NbCo2Al (P4/mmm)
functional: RPBE
theoretical bandgap: 0.0 eV

TaNbCN (P3m1), +1.2% equibiaxial strain in (11-20)
functional: GGA-PBEsol
electronic DOS in a window of about ±0.2 eV centered on the Fermi energy: 0.602 states/eV per atom
elastic strain energy: 3.463 meV/atom
average in-plane stress (σxx + σyy)/2 (tensile > 0): 3.753 GPa

BaSrHf2O6 (P4/mmm), uniaxially strained by -2% along [001]
functional: SevenNet-l3i5 (machine-learned potential)
volume: 14 Å³/atom

Ac2ZnPb (Fm-3m)
functional: DFT-LDA
volume: 31 Å³/atom

In2Ga3PAs4 (R3m), at a pressure of 6 GPa
functional: GGA-PBEsol
cell parameter a: 3.988 Å
c lattice constant: 49.03 Å
D_calc: 5.678 g/cm³
average nearest-neighbour interatomic distance: 2.397 Å
shortest Ga–neighbor distance in the first coordination shell: 2.299 Å
distance from gallium to the furthest atom in its first coordination sphere: 2.423 Å

CoFe (C2/m)
functional: SevenNet-0 (machine-learned potential)
volume: 11 Å³/atom
measured: CoFe (Pm-3m): volume = 11.66 Å³/atom (diffraction)

TiMoS3Se (P3m1)
functional: DFT-LDA
volume: 18 Å³/atom

Pd
functional: GGA-PBEsol
volume: 14 Å³/atom
measured: volume = 14.75 Å³/atom (diffraction)